Simulation summary

| compound | space group | system | experimental value | functional | remark | result |
|---|---|---|---|---|---|---|
| CGaV2 MAX phase (10-10) surface | - | 12.6 Å slab | - | HISS | - | calculated band gap 0.00 eV |
| Al5Co2 | No. 194 | Ga on the Co site (GaCo) (12-fold site), 1 out of 8 | - | OFR2 | - | DOS within ~0.4 eV of E_F 0.351 states/eV per atom |
| ordered In0.25Al0.75P0.25As0.75 (11-20) surface | No. 160 | 8.1 Å slab | - | LDA | - | conduction band minimum below the vacuum level 4.23 eV |
| CoGeMgRu | No. 216 | neutral Ge-on-Ru antisite defect (GeRu), 32-atom simulation cell, with respect to the elemental phases | - | PBEsol | - | defect formation energy 1.17 eV |
| AgSe4Sr2Y | No. 10 | - | - | r²SCAN | - | unit cell dimension a 7.333 Å; length of lattice vector b 4.276 Å; c lattice constant 7.411 Å |
| Ga3Pt3Sc | No. 148 | - | - | MACE-MPA-0 (machine-learned potential) | - | G_H 45.17 GPa; E_VRH 120.7 GPa; stiffness matrix element C11 185.2 GPa; stiffness matrix element C12 86.99 GPa; stiffness matrix element C13 93.69 GPa; stiffness matrix element C33 184.3 GPa |
| PtTaTe5 | No. 63 | sheet, N = 2 layers | - | r2SCAN+D3(BJ) | - | electron work function 4.83 eV |
| CuNb6P2 | No. 189 | - | - | r²SCAN | - | ΔH_f -0.49 eV per atom |
| γ-indium(II) selenide | - | sheet, layer number N = 1 | bulk InSe (rhombohedral, R3m): smallest direct gap = 1.35 eV | rev-vdW-DF2 | - | calculated lowest direct band-gap energy E_dir 1.575 eV |
| MnSb2 | Pa-3 | (111) surface, 7.5 Å film | - | r²SCAN | - | DOS within ~0.4 eV of E_F 0.504 states/eV per atom; spin polarization near E_F -1.47 %; maximum local spin moment 4.018 Bohr magnetons |
| BaGe3Ir | No. 107 | Sb on the Ge site (SbGe) (4-fold site), 1 out of 15 | - | r2SCAN+SOC | - | DOS within ~0.4 eV of E_F 0.364 states/eV per atom |
| Ge2In3Mg3Ni | No. 157 | neutral missing In atom (VIn), 27-atom simulation cell, with respect to the elemental phases | - | GAM | doubtful: it includes the strain energy of another functional's geometry | defect formation energy 0.95 eV |
| ZnO2 | Pa-3 | Li substituting for Zn, 1 in 16 | ZnO2 (Pa-3): band gap = 4.6 eV (nanostructure, optical absorption) | r2SCAN+rVV10 | - | calculated widest band gap in the vicinity of the Fermi level 2.965 eV; calculated energy of the lowest unoccupied state relative to the highest occupied state 0.000 eV |
| Au6Cu2Ga | C2/m | neutral Cu vacancy, 36-atom cell, from the pure elements | - | PBEsol | - | defect formation energy 0.36 eV |
| K2TlVSe4 | I-42m | - | - | r²SCAN | - | hole effective mass (harmonic mean over directions) 0.999 m_0 |
| La8Rh5Ag | I-4 | Ir substituting for Rh (site 2 of 2), 1 in 10 | - | r²SCAN | - | unit cell dimension a 9.169 Å; c lattice constant 8.898 Å; average nearest-neighbor distance at the 4-coordinate dopant site 2.847 Å; relative change in volume per atom 0.018 % |